Calculated properties

Compound & Symmetry & Case & Functional & Remark & Result & experiment \\
\hline
monoclinic Zr$_{8}$O$_{3}$N$_{2}$(221) slab & C2/m, no. 12 & - & r2SCAN & - & surface energy γ 1.8 J/m² & - \\
CsTa14Si14N35 & P-6 & (0001) surface, slab: large & RPBE & - & O adsorption energy (RPBE) 1.50 eV & - \\
CoZn2 & P-3m1 & - & r2SCAN & - & bulk modulus 122 GPa & - \\
BePo & P63mc & - & r2SCAN & - & calculated E$_{g}$ (direct) 2.17 eV & - \\
orthorhombic SnS & Pnma, no. 62 & - & r2SCAN+rVV10 & - & V/N 25 Å3/atom & volume = 24.19 Å³/atom (diffraction) \\
orthorhombic MgInO$_{5}$P & Pnnm, no. 58 & - & r2SCAN+rVV10 & - & total magnetic moment per atom 0.0 μB per atom & - \\
SnSi7 & P63mc & - & HSE06 & - & calculated band gap 0.5 eV & - \\
orthorhombic GeSi$_{2}$O$_{6}$(011) slab & Pbcn, no. 60 & against: GaAs & band alignment (HSE06, as a correction to r2SCAN+rVV10) & about 0.8 eV less on a face of like energy & E$_{v}$(GaAs) − E$_{v}$ (HSE06, lowest-energy facet) 3.52 eV & - \\
orthorhombic IrOs$_{2}$FeMn$_{2}$ & Pmma, no. 51 & - & r2SCAN & - & mass density 15.38 g cm⁻³; energy relative to competing phases 66 meV atom⁻¹; cohesive energy 5.89 eV/atom; electronic density of states at the Fermi level N(E$_{F}$) 0.52 per eV per atom & - \\
hexagonal Ni$_{6}$GeP$_{2}$(10$\bar{1}$2) slab & P$\bar{6}$2c, no. 190 & spin polarization neglected & LDA & - & workfunction 5.0 eV & - \\
orthorhombic Ta$_{3}$KO$_{8}$ & Cmcm, no. 63 & - & r2SCAN+rVV10 & - & bulk modulus 74 GPa & - \\
orthorhombic Nb$_{3}$SmO$_{9}$ & Pna2$_{1}$, no. 33 & - & HSE06 & 4f levels left out & calculated band gap 3.6 eV & - \\
rhombohedral Al$_{2}$GaCsAs$_{2}$Te$_{2}$ & R3m, no. 160 & - & HSE06+D3 & - & calculated band gap 0.0 eV & - \\
tetragonal Nb$_{2}$Ba$_{2}$O$_{5}$N & P4/mmm, no. 123 & - & r2SCAN & - & V/N 14 Å3/atom & - \\
orthorhombic Zr$_{3}$SiC(011) slab & Cmcm, no. 63 & - & r2SCAN & - & surface energy γ 2.0 J/m² & - \\
monoclinic RuNiP$_{6}$ & C2/m, no. 12 & - & r2SCAN & - & V/N 15 Å3/atom & - \\
triclinic Cd$_{3}$Hg$_{7}$AgGdTe$_{4}$Se$_{8}$ & P1, no. 1 & - & r2SCAN+rVV10 & - & V/N 31 Å3/atom & - \\
monoclinic Nb$_{2}$CeC$_{3}$ & C2/m, no. 12 & - & r2SCAN & - & mass density 7.72 g cm⁻³; cohesive energy 7.08 eV/atom; electronic density of states at the Fermi level N(E$_{F}$) 0.429 per eV per atom & - \\
cubic Th$_{3}$Sr$_{2}$Na$_{3}$F$_{18}$ & I$\bar{4}$3m, no. 217 & - & r2SCAN & - & formation energy from the elements -4.0 eV/atom & - \\
rhombohedral Sm$_{3}$AsS$_{3}$ & R3c, no. 161 & - & a search for surface states (r2SCAN+rVV10) & may differ on a face or cut of like energy; 4f levels left out & calculated total extent of surface states into the band gap 0.63 eV; calculated extent of occupied surface states into the band gap 0.63 eV; calculated intrusion of empty surface bands into the bulk gap 0.00 eV & - \\
orthorhombic Mn$_{2}$Sr$_{2}$O$_{5}$ & Pbam, no. 55 & - & r2SCAN & - & mass density 5.41 g cm⁻³; energy relative to competing phases -27 meV atom⁻¹; cohesive energy 5.33 eV/atom & - \\
tetragonal VF$_{5}$ & I4, no. 79 & - & HSE06 & - & calculated band gap 5.2 eV & - \\
CuInI2 & I-42d & - & HSE06+D3 & - & calculated E$_{g}$ (direct) 2.31 eV; calculated band gap in the presence of spin-orbit coupling 1.75 eV; mass density 5.77 g cm⁻³; energy relative to competing phases 117 meV atom⁻¹ & - \\
cubic TaCo$_{2}$Si & Fm$\bar{3}$m, no. 225 & - & r2SCAN & - & largest site-resolved magnetic moment 1.41 μB; magnetization 0.68 T; absolute value of the spin polarization at E$_{F}$ 65 %; magnetic energy difference ΔE = E$_{other}$ − E$_{FM}$ (lowest-energy other order) 7 meV per magnetic atom & - \\